DFT results

thortveitite-type lutetium pyrosilicate
functional: optB86b-vdW
computed electronic band gap: 4.69 eV
experiment: optical gap 7.15 eV (10 K, exciton peak in synchrotron VUV luminescence excitation)

Co$_2$MoTi$_3$ (P$\bar{3}$m1)
functional: PET-OMat-S (machine-learned potential)
heat of formation: -0.33 eV/atom

Zn$_3$Cd$_3$SSe$_5$ (Cm)
functional: Stillinger-Weber (force field)
modulus of rigidity (Hill average): 32.15 GPa
E$_{Hill}$: 82.23 GPa
Poisson's ratio from the Hill-averaged bulk and shear moduli: 0.279
polycrystalline longitudinal sound velocity: 4.411 km s⁻¹
v$_t$ (polycrystal): 2.443 km s⁻¹
Debye temperature (elastic): 278.4 K

scheelite-type barium molybdate (I4$_1$/a), -1.5% uniaxial strain along [100]
functional: HSE06
average volume per atom: 16.8 A^3/atom
experiment: unstrained BaMoO4 (I41/a): volume 16.67 Å³/atom (298 K, diffraction)

Al$_2$Ti$_6$O (P$\bar{3}$m1), at 9 GPa
functional: LDA
average volume per atom: 13.4 A^3/atom

MoTi$_4$CN$_2$ (P$\bar{6}$m2)
functional: AM05
electronic density of states near the Fermi level (within about 0.2 eV): 0.567 states/eV per atom

La2Pt2Pd4B (I4/mmm), -2% biaxial strain in the (001) plane
functional: r2SCAN
lattice strain Δd/d$_0$ of the (001) planes: 2.248 %

Bi$_7$Al$_3$Tl$_2$In$_2$ (R3m)
functional: TM
electronic density of states near the Fermi level (within about 0.4 eV): 0.146 states/eV per atom

α-V2O5 (Pmmn), +1.5% shear strain between [010] and [001]
functional: PBEsol
energy relative to the unstrained structure: 0.288 meV per atom
shear stress: 0.483 GPa

AlCdAgTe$_3$ (Cm), +1.6% biaxial strain in the (001) plane, other dimensions held
functional: PBEsol
average electron effective mass: 0.07 m_e

copper sulfate (I$\bar{4}$)
functional: PBEsol
remark: doubtful: the cells may be in different spin or electronic states, so their differences needn't come from the stated change
net magnetization: 0.17 μB/atom

Nb$_2$PtS$_6$ (P$\bar{1}$), Cm order
functional: r²SCAN+D3(BJ)
average volume per atom: 19.5 A^3/atom

Hf4MnCu (P4/mmm)
functional: PET-OMat-S (machine-learned potential)
modulus of rigidity (Hill average): 42.78 GPa
E$_{Hill}$: 114.8 GPa
C$_{11}$: 206.7 GPa
C$_{12}$: 77.90 GPa
C$_{13}$: 87.65 GPa
C$_{33}$: 169.2 GPa

CoNiPt2 (P-1)
functional: HSE06
net magnetization: 0.98 μB/atom

Al$_2$Au$_5$Ca$_2$ (P4/mmm)
functional: optB88-vdW
computed electronic band gap: 0.00 eV

Al$_2$Co$_4$OsCr (R$\bar{3}$m)
functional: AM05
electronic density of states near the Fermi level (within about 0.2 eV): 0.765 states/eV per atom
spin polarisation in the vicinity of the Fermi level: 55.25 %
maximum spin magnetic moment on a single atom: 1.900 μB